DFT results

Compound	Space group	Case	Method	Remark	Result	experiment
Ga2O3	P6_3/mmc	-	LDA	-	computed largest Eg near the Fermi energy 2.054 eV; computed E_LUMO − E_HOMO 2.054 eV	Ga2O3 (monoclinic, C2/m): band gap 4.9 eV
RbKNaSb	F-43m	-	GGA-PBEsol	-	bulk modulus K 16 GPa	-
BaTlSb	P6_3mc	(10-10) slab, 16.7 Å film	r²SCAN	-	EA 2.71 eV	-
La3Cu4Al4	I-42m	Ni substituting for Cu, 1 in 12	LDA	doubtful: it includes the strain energy of another functional's geometry	energy of substitution -0.11 eV	-
Y2Ge3N4O3	-	slab model of the (100) surface, about 8 Å thick (on the ordered crystal's own axes), with P for the outermost N	LDA	-	EA 5.21 eV	-
KInP	P-1	-	BEEF-vdW	-	computed VBM–CBM gap 0.67 eV	-
CdHgSeTe	P-4m2	I substituting for Te (I_Te) (next to 4 Hg), 1 in 8	GGA-PBEsol	-	energy of substitution -0.04 eV	-
γ′-Ni3Al	-	-	r²SCAN	-	density of electronic states g(E) within roughly 0.4 eV on either side of the Fermi level 0.609 states/eV per atom; spin polarization around the Fermi energy -50.91 %; GH 102.1 GPa; Young's modulus E in the Hill approximation 262.1 GPa; elastic modulus C11 276.3 GPa; elastic modulus C12 165.8 GPa	shear modulus 77.8 GPa (L1_2), Young's modulus 203.1 GPa (cubic L12, ceramic, 300 K), C11 224 GPa (single crystal), C12 149 GPa (L1_2, extrapolated to 0 K)